First-principles data

r2SCAN predicts that tetragonal thallium copper oxide Tl2Cu3O4 (I4/mmm) has a formation energy of -0.67 eV/atom. r2SCAN gives cubic yttrium uranium arsenide YUAs2 (Fd-3m) a formation energy of -1.51 eV/atom. r2SCAN predicts that monoclinic rhenium fluoride ReF4 (C2/m) has a ρ of 5.88 g/cm3, a decomposition energy (negative if stable) of 52 meV per atom and a cohesive energy (E_coh) of 4.37 eV/atom. Experiment gives ReF4 (phase not stated) a density of 7.49 g/cm³. GW (G0W0 from r²SCAN) predicts that orthorhombic lanthanum yttrium telluride LaYTe3 (Cmcm) (start: r²SCAN) has a calculated VBM–CBM gap of 1.07 eV. r²SCAN+rVV10 predicts that tetragonal Th2Po (P4/nmm) has a formation energy of -0.40 eV/atom. r2SCAN gives orthorhombic barium cobalt titanium oxide Ba4CoTi3O11 (Cmm2) a maximum local magnetic moment of 2.39 Bohr magnetons, a net magnetization of 0.00 T and an E(lowest non-FM order) − E(FM) of -8 meV per magnetic atom. PBE gives cubic indium zirconium chloride In2ZrCl6 (Fm-3m) a volume per atom of 29.9 Å3/atom. r2SCAN gives tetragonal lithium manganese nitride LiMnN2 (I-42d) a ρ of 3.50 g/cm3, a decomposition energy (negative if stable) of 140 meV per atom, a cohesive energy (E_coh) of 4.00 eV/atom and an electronic DOS g(EF) of 0.24 per eV per atom. PBE predicts that orthorhombic CaPt intermetallic (Cmcm) has a formation energy of -0.86 eV/atom. r²SCAN+rVV10 gives NaPdPS4 (I4/mcm) a volume per atom of 22.9 Å3/atom. In the lab, it shows a volume of 23.33 Å³/atom (diffraction). PBEsol predicts that tetragonal potassium copper sulfide KCu2S2 (I4/mmm) has a formation energy of -0.60 eV/atom. r²SCAN+rVV10 predicts that orthorhombic Mn2PN3 (Imm2) has a ρ of 4.76 g/cm3, a decomposition energy (negative if stable) of 55 meV per atom and a cohesive energy (E_coh) of 4.82 eV/atom. r2SCAN predicts that tetragonal PaAl8 intermetallic (I4/mmm) has a magnetization M of 0.00 μB/atom. HSE06 predicts that CsZnCl3 (Pm-3m) has a calculated VBM–CBM gap of 2.97 eV. r2SCAN gives orthorhombic titanium iron phosphide TiFeP (Pnma) a formation energy of -0.97 eV/atom. r²SCAN+U+rVV10 gives triclinic lithium manganese gold fluoride Li2MnAuF8 (P-1) a formation energy of -2.40 eV/atom. PBE predicts that LiTaIrIn (F-43m) has a calculated VBM–CBM gap of 0.92 eV. r2SCAN gives Ti2O3Cl2 (I213) a formation energy of -2.72 eV/atom. r2SCAN gives rhombohedral Gd8O5N4H2 (R-3m) a volume per atom of 14.5 Å3/atom. r2SCAN predicts that orthorhombic rhenium cobalt nickel silicide Re2CoNiSi2 (Cmcm) has a formation energy of -0.29 eV/atom. HSE06+D3 gives tetragonal Sr3PbI4F4 (P4mm) a formation energy of -2.72 eV/atom. r2SCAN gives orthorhombic magnesium sulfide MgS (Cmcm) a magnetization M of 0.00 μB/atom. r²SCAN+U+rVV10 fit to orders, Monte Carlo predicts that rhombohedral rubidium iron chloride Rb3Fe4Cl12 (R-3) has a Néel temperature from energy mapping of 252 K. r2SCAN predicts that trigonal praseodymium technetium oxide Pr2Tc3O9 (P-3c1) (remark: 4f moments left out) has a magnetization M of 0.00 μB/atom. r²SCAN+U predicts that V2MoO6 (P21/c) has a calculated VBM–CBM gap of 0.12 eV. r²SCAN+U gives Ag3Mn2Sb3O12 (R3) a formation energy of -1.39 eV/atom. r2SCAN gives triclinic MgHF3·H2O (P1) a calculated VBM–CBM gap of 6.94 eV. r²SCAN+U predicts that monoclinic nickel cobalt oxide Ni4CoO8 (C2/m) (remark: the magnetic order is undecided) has a magnetization M of 0.08 μB/atom. r2SCAN gives hexagonal CrBe3 intermetallic (P63/mmc) an incompressibility of 125 GPa. r2SCAN gives tetragonal LiNiSn intermetallic (P4/nmm) a magnetization M of 0.00 μB/atom. r²SCAN+rVV10 predicts that cubic K2SnCl6 has a magnetization M of 0.00 μB/atom. r2SCAN gives CuGe2N3 (Imm2) a ρ of 6.24 g/cm3, a cohesive energy (E_coh) of 4.35 eV/atom and an electronic DOS g(EF) of 0.012 per eV per atom.